DFT results

A neutral Te vacancy in a sheet of MoSTe (36-atom cell) was studied in HSE06 (remark: doubtful), where its electron affinity equals 3.66 eV.
LiBiCl4 (space group C2/m) was studied in r2SCAN+D3(BJ), where its calculated energy gap equals 3.19 eV.
Experimentally, Mg0.5Zn0.5O (alloy, P63mc) has a band gap of 4.5 eV (film). The (11-20) surface plane of ordered Mg0.5Zn0.5O (space group #166) (t_film = 6.1 Å) was studied in PBE, where its calculated energy gap equals 1.01 eV.
Ga substituting for Si in tetragonal WSi2 (space group I4/mmm) (1 in 18) was studied in PBE, where its substitution energy equals 0.59 eV.
A sheet of HfSSe was studied in HSE06, where its electron affinity equals 4.84 eV.
Within PBEsol, Pd6SiGe2 (space group #174) is found to have a formation energy per atom of -0.63 eV atom⁻¹.
Within PBEsol, Sb substituting for Si (6-fold site) in IrPtSi2 (space group #11) (1 of 16 replaced) is found to have a substitution energy of 1.72 eV.
Within LDA, Nb6AlAu (space group Pm-3) is found to have an average volume per atom of 17.1 Å³/atom.
The (10-11) surface plane of RhRu2 (space group #164) (t_film = 11.0 Å) was studied in PBE, where its γ_surf equals 2.84 J/m2.
Within PET-OMAD-S (machine-learned potential), HfZrO4 (space group I41/a) is found to have an average volume per atom of 11.0 Å³/atom.
The (10-10) surface plane of layered hexagonal aluminum nitride (t_film = 14.3 Å) was studied in CHGNet 0.3.0 (machine-learned potential), where its γ_surf equals 1.36 J/m2.
Within rev-vdW-DF2, the (100) surface of GeSi2C2Sn (space group Imm2) (9.3 Å film) (remark: doubtful: it includes the strain energy of another functional's geometry) is found to have a γ_surf of 1.74 J/m2.
Within PET-MAD-S 1.6 (machine-learned potential), the (010) surface plane of tantalum pentoxide (space group #65) (t_film = 13.0 Å) is found to have a γ_surf of 0.77 J/m2.
Within PBEsol, TaVNb2O10 (space group #6) is found to have a calculated energy gap of 1.72 eV.
As measured, SiO2 (amorphous) has an ionisation energy of 9.4 eV. Within PBE+D3(BJ), the (110) surface plane of silica (space group #20) (t_film = 12.9 Å) is found to have an ionization potential (IP) of 6.77 eV.
Within LDA, a neutral native Ge interstitial in ordered Sn0.25Ge0.75 (space group #115) (supercell of 32 atoms, under germanium-rich conditions) is found to have a formation energy of 3.07 eV.